| Formula | Space group | System | Theory | Remark | Result | lab value |
|---|---|---|---|---|---|---|
| BaCa2O3 | P-3m1 | - | r²SCAN, at 300 K with vibrations | - | equilibrium volume at 300 K (r2SCAN + phonons) 16.30 A^3/atom | - |
| tetragonal BiOCl | P4/nmm | - | DFT (r2SCAN) | - | bulk modulus 46 GPa | BiOCl (P4/nmm): bulk modulus 54 GPa (nanostructure, high-pressure X-ray diffraction) |
| Sn6SiO8 | P21 | - | DFT (r2SCAN) | - | total magnetic moment per atom 0.00 Bohr magnetons per atom | - |
| Be8Cd8Si16BiAs31 | P1 | (010) surface plane | DFT (r2SCAN) | may be polar | surface energy γ 0.82 J/m^2 | - |
| Li2Ni3Zn4 | P-3m1 | - | DFT (r2SCAN) | - | volume 11.8 A^3/atom | - |
| ordered Sn3Ge0.875Si0.125O5 | P1 | - | r²SCANh | - | bandgap calculated with spin–orbit coupling (SOC) 2.37 eV; density 5.68 g cm⁻³; decomposition energy (negative if stable) 105 meV/atom | - |
| Ba3PbBr4F4 | P4mm | - | HSE06+D3 | - | total magnetic moment per atom 0.00 Bohr magnetons per atom | - |
| Cu2HgSe3 | R3m | - | r²SCAN+rVV10 | - | total magnetic moment per atom 0.00 Bohr magnetons per atom | - |
| CoPd2Te2 | Ibam | - | r²SCAN+rVV10 | - | bulk modulus 118 GPa | - |
| BaCu10P4 | C2/m | - | DFT (r2SCAN) | - | density 6.96 g cm⁻³; decomposition energy (negative if stable) 28 meV/atom; E_coh 3.92 eV per atom; N(EF) 0.23 per eV per atom | - |
| CdIn4As4Se | R3m | - | HSE06+D3 | - | formation energy -0.36 eV per atom | - |
| trirutile-type MgTa2O6 | - | vanadium-for-Mg substitution | the study of a defect in HSE06 (with r²SCAN's lattice and size correction) | - | HSE06 donor charge transition level below the conduction band minimum 1.09 eV; HSE06-calculated depth ΔE of the deepest defect level from the closer of Ec and Ev 1.74 eV | - |